First-principles data

## Au2Se (Pn-3m, no. 224)
r2SCAN+rVV10 results
computed smallest direct gap: 2.13 eV

## SrLaCrRuO6 (P2_1, no. 4)
HSE06 results
computed smallest direct gap: 2.05 eV

## K9Co7O16 (P2, no. 3)
r2SCAN+U results
computed smallest direct gap: 1.16 eV

## La3Sc2AlO9 (C2/c, no. 15)
HSE06 results
computed smallest direct gap: 5.59 eV

## CuTaO3 (R-3c, no. 167)
HSE06 results
computed smallest direct gap: 2.14 eV
computed E_g^SOC: 2.06 eV
lab value: band gap 2.23 eV (powder, diffuse reflectance)

## Rh2S3 (R-3c)
r2SCAN results
computed smallest direct gap: 0.83 eV
lab value: Rh2S3 (Pbcn): band gap 0.8 eV (300 K, thermal activation)

## K3CuSb2 (C2/c, no. 15)
HSE06 results
computed smallest direct gap: 1.25 eV
computed E_g^SOC: 1.03 eV

## ScGaN2 (Pna2_1, no. 33)
r2SCAN results
computed smallest direct gap: 3.67 eV

## Y9Sb7O24 (R3, no. 146)
HSE06 results
computed smallest direct gap: 4.06 eV
computed E_g^SOC: 4.01 eV

## rutile iron dioxide
revTPSS results
computed smallest direct gap: 0.29 eV

## RuVO5 (P2/c, no. 13)
r2SCAN+rVV10 results
computed smallest direct gap: 0.44 eV

## KNiMoO4F (C2/c, no. 15)
HSE06 results
computed smallest direct gap: 4.72 eV
computed E_g^SOC: 4.68 eV

## Pr2CoO4 (Cmce)
r2SCAN+U results
remark: 4f levels left out
computed smallest direct gap: 2.50 eV

## Ba6Si2OS (P2_1/c, no. 14)
HSE06 results
computed smallest direct gap: 1.19 eV

## In13P11S3 (P3)
HSE06 results
computed smallest direct gap: 1.67 eV

## Cs2HgSnO4 (I-4, no. 82)
HSE06 results
computed smallest direct gap: 2.50 eV
computed E_g^SOC: 2.47 eV

## wurtzite magnesium selenide
r2SCAN+rVV10 results
computed smallest direct gap: 3.33 eV
lab value: MgSe (zinc blende, F-43m): band gap 4.05 eV (300 K)

## BiSnCl5 (P2_1, no. 4)
r2SCAN+rVV10 results
computed smallest direct gap: 2.47 eV

## Al4Ge3SiSe4 (P3m1)
HSE06 results
computed smallest direct gap: 1.32 eV
computed E_g^SOC: 0.58 eV

## cinnabar (HgS) (P3121)
r2SCAN+rVV10 results
computed smallest direct gap: 1.68 eV
lab value: band gap 2.0 eV (red form)

## BaMnFeS4 (C2/m, no. 12)
r2SCAN results
computed smallest direct gap: 0.29 eV

## RbNaLiMn3P3 (P4mm, no. 99)
HSE06 results
computed smallest direct gap: 1.81 eV

## GeSiSe4 (I-4c2)
r2SCAN+rVV10 results
computed smallest direct gap: 1.91 eV

## copper titanate (CuTiO3) (Cc, no. 9)
r2SCAN+U results
computed smallest direct gap: 1.00 eV

## NiTiMoO6 (P-42_1m, no. 113)
r2SCAN+U results
computed smallest direct gap: 2.07 eV

## Cu4PtO5 (P4_2/m, no. 84)
r2SCAN+U+rVV10 results
computed smallest direct gap: 1.30 eV

## NiCo2F8 (P1, no. 1)
r2SCAN+U results
computed smallest direct gap: 2.02 eV

## lithium aluminum hydride (LiAlH4) (P2_1/c, no. 14)
r2SCAN0 results
computed smallest direct gap: 6.63 eV
ρ: 1.26 g/cm³
E_hull (compound itself excluded from the hull): -8 meV/atom
lab value: LiAlH4 (phase not stated): density 0.917 g/cm³ (298 K, monoclinic)

## manganese(III) oxide (Mn2O3) (Fdd2, no. 43)
r2SCAN+U results
computed smallest direct gap: 1.31 eV
lab value: Mn2O3 (ζ, perovskite, P-1): band gap 0.45 eV (direct)

## MgTiWO6 (P3, no. 143)
HSE06 results
computed smallest direct gap: 4.28 eV
computed E_g^SOC: 4.11 eV

## TiGe2N4 (P6_3/mmc, no. 194), non-spin-polarized
r2SCAN results
computed smallest direct gap: 1.78 eV

## Zn9Be2Mn2As2Te10 (P3m1, no. 156)
HSE06 results
computed smallest direct gap: 0.43 eV